Computed values

Formula	Symmetry	Case	Theory	Remark	Theoretical direct band gap [eV]	lab value
tetragonal Ba2InNbO6	P4/mmm	at 6 GPa	BLYP	doubtful: the gap is so narrow that the bands may be crossed or inverted	1.404	-
orthorhombic Ba2ZrTiO6	Pmm2	+1% biaxial strain in the (010) plane	vdW-DF-cx	-	2.757	-
tetragonal HfSe2	P4_2/nmc	-	GGA-PBEsol	doubtful: the gap is so narrow that the bands may be crossed or inverted	0.160	HfSe2 (1T, P-3m1): smallest direct gap = 2.02 eV (reflectivity)
HfSn3Se6S2	-	two-dimensional structure, +1.5% biaxial strain in its plane	GGA-PBE	-	0.356	-
tetragonal SnCdO2	P4mm	on the lattice of SnZnO2	r²SCAN+D3(BJ)	-	1.318	-
rhombohedral Mg2SnSiO6	R3	on the lattice of Mg2GeSiO6	PBEsol0	-	6.407	-
monoclinic ScInSi2O7	C2	+2% biaxial strain in the (010) plane	PBE0	-	6.138	-
rhombohedral InAl4Sb5	R3m	at 3 GPa	vdW-DF2	doubtful: the result may owe much to the strain of another method's geometry	1.050	-
cubic LiAl5S8	F-43m	-	GGA-PBE	-	2.205	-
SrHfO3	P4/mbm	-	PBE0@PBE	-	6.379	SrHfO3 (Pnma): band gap = 6.1 eV (film, spectroscopic ellipsometry)
monoclinic KO3Cl	-	-	r²SCAN+D4	-	5.934	band gap = 8.0 eV (reflection and photoemission yield spectra)
HfSnSSe3	P3m1	-	HSE06@PBE	-	1.970	-
Bi3InS3Se3	R3m	-2% biaxial strain in the (001) plane	PBE0	-	1.735	-
rhombohedral MgGeO3	R32	-1.6% biaxial strain in the (11-20) plane	HSE06@PBE	-	5.118	unstrained MgGeO3 (Pbca): optical gap = 5.68 eV (polycrystal, 295 K, diffuse reflectance)
trigonal MgZnTe2	P3m1	-0.8% biaxial strain in the (0001) plane	GGA-PBEsol	-	1.296	-
ZnSnCSe	I212121	+1.5% uniaxial strain along [010], other dimensions held	r²SCAN+D3(BJ)	-	0.323	-
rhombohedral GaAlO3	R32	-3.6% biaxial strain in the (10-10) plane	HSE06@PBE	-	5.806	GaAlO3 (alloy, R-3c): band gap = 6.45 eV (film, XPS energy-loss onset)
CaMg2Bi2	P-3m1	-	DFT-LDA	-	0.445	-
hexagonal Ga2B2N3As	P-6m2	-	HSE06@PBE	-	1.008	-
cubic ZnS	-	-1.6% uniaxial strain along [001]	GW (G0W0 from PBE)	-	3.095	unstrained ZnS (cubic, F-43m): band gap = 3.68 eV (298 K)
NaMnBi	P4/nmm	-1.5% biaxial strain in the (110) plane	TASK	-	1.673	-
SnO2	-	two-dimensional structure	r²SCAN	-	4.130	-
wurtzite HgS	P6_3mc	on the lattice of CdS	r²SCAN	doubtful: the gap is so narrow that the bands may be crossed or inverted	0.022	unstrained HgS (P3221): band gap = 2.0 eV
monoclinic Ga4TeSe2S	Cm	+2.4% biaxial strain in the (001) plane, other dimensions held	rev-vdW-DF2	-	0.824	-